First-principles data

According to r2SCAN+rVV10, Hg2(S3)(SO4) [P21/m] has a volume per atom of 18.0 Å^3/atom.

According to r²SCAN, Ga7RhTi8O28 [P1] has a volume per atom of 12.6 Å^3/atom.

At the r²SCAN level, Zr5In4 [P4/mmm] shows a volume per atom of 22.2 Å^3/atom.

At the r2SCAN+U+rVV10 level, Cu3Ga9O16 [P-1] shows a volume per atom of 10.6 Å^3/atom.

According to r2SCAN+U, IrVO4 [Cmcm] has a volume per atom of 12.3 Å^3/atom.

According to r²SCAN, Co2Ir3 [R-3m] has a volume per atom of 13.1 Å^3/atom.

According to r²SCAN, NiFeHfTi2Mo18S41 [P1] has a volume per atom of 18.5 Å^3/atom.

According to r²SCAN, Y4AgHg3 [Im-3m] has a volume per atom of 25.0 Å^3/atom.

According to r²SCAN, Sc2TaN3 [Pnma] has a volume per atom of 10.9 Å^3/atom.

According to r2SCAN+rVV10, Cu2CdGeTe2Se2 [C2] has a volume per atom of 25.4 Å^3/atom.

According to r²SCAN, KAlTiGeO6 [C2] has a volume per atom of 23.2 Å^3/atom.

According to r²SCAN, Y3Th [Pnma] has a volume per atom of 33.0 Å^3/atom.

At the r²SCAN level, NaLa6O9 [R-3m] shows a volume per atom of 17.9 Å^3/atom.

At the r2SCAN+rVV10 level, Zn3AsTe2 [P63mc] shows a volume per atom of 25.8 Å^3/atom.

At the r2SCAN+rVV10 level, GdSb17As6TeS35 [P1] shows a volume per atom of 24.6 Å^3/atom.

At the r2SCAN+U level, K2NiWO2(PO4)2 [P41212] shows a volume per atom of 14.1 Å^3/atom.

According to r2SCAN+rVV10, cubic Na3Sb [Fm-3m] has a volume per atom of 25.6 Å^3/atom. Experiment gives Na3Sb (P63/mmc) a volume of 29.48 Å³/atom (diffraction).

According to r²SCAN, YbNi4In [F-43m] has a volume per atom of 14.0 Å^3/atom.

At the r2SCAN+U level, t-lanthanum vanadate shows a volume per atom of 15.2 Å^3/atom. When LaVO4 (P21/c) is measured, the volume is 13.91 Å³/atom (diffraction).

According to r²SCAN, rubidium metasilicate (Rb2SiO3) [Cmcm] has a volume per atom of 18.4 Å^3/atom. Experimentally, Rb2SiO3 (P21/c) has a volume of 19.01 Å³/atom (diffraction).

At the r²SCAN level, Rb2CaMgF6 [P4/mbm] shows a volume per atom of 15.4 Å^3/atom.

According to r²SCAN, Ca4La6IrPd39Al10 [Pmm2] has a volume per atom of 16.7 Å^3/atom.

At the r2SCAN+rVV10 level, Y2Ge2SCl [P4/nmm] shows a volume per atom of 20.7 Å^3/atom.

According to r²SCAN, Ti16N15 [P4/mmm] has a volume per atom of 9.8 Å^3/atom.